Calculated properties

hybrid DFT (HSE06) predicts that SrCuF$_{4}$ (space group I4/mcm, no. 140) has a formation enthalpy of -2.99 eV per atom.
r2SCAN+rVV10 gives MnBe$_{2}$C$_{2}$ (space group P$\bar{3}$m1, no. 164) a formation enthalpy of -0.06 eV per atom.
DFT (r2SCAN) gives TiH (space group Ibam, no. 72) a formation enthalpy of -0.39 eV per atom.
DFT (r2SCAN) gives Pb$_{2}$Pd(SeO$_{3}$)$_{2}$Cl$_{2}$ (space group P2$_{1}$/c, no. 14) a formation enthalpy of -1.04 eV per atom.
DFT (r2SCAN) gives orthorhombic BaVS$_{3}$ (space group Cmc2$_{1}$, no. 36) a formation enthalpy of -1.66 eV per atom.
Experimentally, TiCl3 (phase not stated) has a formation enthalpy of -172.2 kcal/mol (298 K). r2SCAN+U+rVV10 gives TiCl$_{3}$ (space group C2, no. 5) a formation enthalpy of -1.85 eV per atom.
DFT (r2SCAN) predicts that KY2CuTe4 (space group Cmcm) has a formation enthalpy of -1.37 eV per atom.
DFT (PBE) predicts that Ni$_{2}$SiP$_{2}$ (space group P4$_{2}$/nmc, no. 137) has a formation enthalpy of -0.27 eV per atom.
DFT (r2SCAN) gives Be$_{4}$MoO$_{3}$N$_{2}$ (space group P3m1, no. 156) a formation enthalpy of -2.11 eV per atom.
HSEsol gives PbSnS$_{2}$ (space group R$\bar{3}$m, no. 166) a formation enthalpy of -0.47 eV per atom.
DFT (r2SCAN) gives BaLaNbVO$_{6}$ (space group Pccm, no. 49) a formation enthalpy of -3.20 eV per atom.
DFT (r2SCAN) gives antiperovskite Fe3SnC (space group Pm-3m) a formation enthalpy of 0.17 eV per atom.
DFT (r2SCAN) predicts that VRh3Ge2 (space group Pmc21) has a formation enthalpy of -0.49 eV per atom.
DFT (r2SCAN) predicts that V$_{2}$CrBC$_{2}$ (space group Cmcm, no. 63) has a formation enthalpy of -0.46 eV per atom.
DFT (r2SCAN) predicts that Y2Mn2Co15 (space group R-3m) has a formation enthalpy of -0.11 eV per atom.
r2SCAN+U predicts that Na$_{2}$CoGaO$_{4}$ (space group R$\bar{3}$m, no. 166) has a formation enthalpy of -1.82 eV per atom.
r2SCAN+U gives Ni$_{9}$O$_{10}$ (space group P$\bar{1}$, no. 2) a formation enthalpy of -1.14 eV per atom.
r2SCAN+rVV10 gives BiPtBr (space group P213) a formation enthalpy of -0.14 eV per atom.
r2SCAN+rVV10 predicts that Y$_{2}$SbAs (space group P6$_{3}$/mmc, no. 194) has a formation enthalpy of -1.57 eV per atom.
DFT (r2SCAN) gives Hg$_{3}$O$_{2}$Cl$_{2}$ (space group P2$_{1}$/c, no. 14) a formation enthalpy of -0.58 eV per atom.
As measured, Mo2N (phase not stated) has a formation enthalpy of -19.5 kcal/mol (298.15 K, combustion calorimetry). DFT (r2SCAN) gives Mo$_{2}$N (space group Fd$\bar{3}$m, no. 227) a formation enthalpy of -0.28 eV per atom.
DFT (r2SCAN) predicts that Lu$_{2}$ZnTiO$_{6}$ (space group R3, no. 146) has a formation enthalpy of -3.17 eV per atom.
DFT (r2SCAN) predicts that LaPdSn (space group Imm2) has a formation enthalpy of -0.98 eV per atom.
DFT (r2SCAN) predicts that ZrRuAs (space group P-62m) has a formation enthalpy of -0.94 eV per atom.
DFT (r2SCAN) gives Li$_{7}$Al$_{12}$ (space group F$\bar{4}$3m, no. 216) a formation enthalpy of 0.05 eV per atom.
When Bi2Ge2Te5 (P-3m1) is measured, the formation enthalpy is -210 kJ/mol (powder, 298 K, EMF of concentration cells). r2SCAN+D4 gives hexagonal Bi2Ge2Te5 (space group P-3m1) a formation enthalpy of -0.14 eV per atom.
DFT (r2SCAN) predicts that UCoH (space group Cmcm) (no spin) has a formation enthalpy of 0.00 eV per atom.
DFT (r2SCAN) predicts that SrYbAg2Sb2 (space group P3m1) (no spin) has a formation enthalpy of -0.82 eV per atom.
DFT (PBE) gives Mg$_{2}$VNi$_{3}$Sb$_{3}$ (space group Imm2, no. 44) a formation enthalpy of -0.37 eV per atom.
DFT (r2SCAN) predicts that YbLuGa$_{4}$Al$_{2}$ (space group P4/mmm, no. 123) has a formation enthalpy of -0.47 eV per atom.
DFT (r2SCAN) predicts that Li$_{5}$Mg$_{4}$Hg (space group C2/m, no. 12) has a formation enthalpy of -0.14 eV per atom.
DFT (PBE) gives ThAsS (space group P4/nmm, no. 129) a formation enthalpy of -1.56 eV per atom.